Calculated properties

| Formula | Symmetry | System | Functional | Calculated band gap [eV] | experimental value |
|---|---|---|---|---|---|
| chalcopyrite copper aluminum disulfide | I-42d | +3% (110) biaxial strain | hybrid DFT (HSE06) | 2.9 | unstrained CuAlS2 (I-42d): band gap = 3.5 eV (optical absorption and thermoreflectance) |
| ordered Na0.5Li1.5BF5 | C2/m | -0.5% (001) biaxial strain | hybrid DFT (HSE06) | 9.6 | - |
| MnGa4 | Im-3m | - | rMS-RPBEl | 0.0 | band gap = 0 eV (a metal, no gap) |
| Cd2MgZn3Te6 | P1 | - | GW (G0W0 from r2SCAN) | 2.3 | - |
| Ag2HgHfSTe3 | Cm | - | r2SCAN+rVV10 | 0.4 | - |
| ordered Ba0.5Sr0.5CuSF | P4mm | under +2.4% shear between [110] and [001] | DFT (r2SCAN) | 2.0 | - |
| ordered Ba0.5Sr2.5SiO5 | Fmm2 | -2.4% (001) biaxial strain | DFT-LDA | 3.5 | - |
| InGa2P3 | Cmc21 | - | LAK | 2.0 | - |
| ZrSn3S8 | R-3m | same cell size and shape as ZrSn3Se8 | HSE06+D3(BJ) | 1.3 | - |
| BaCaAuBi | F-43m | - | hybrid DFT (HSE06) | 0.7 | - |
| B3PAsSb | P3m1 | P = 8 GPa | GW (G0W0 from PBEsol) | 0.9 | - |
| BaLaNi2As2 | P-3m1 | - | PBEsol+DMFT | 0.0 | - |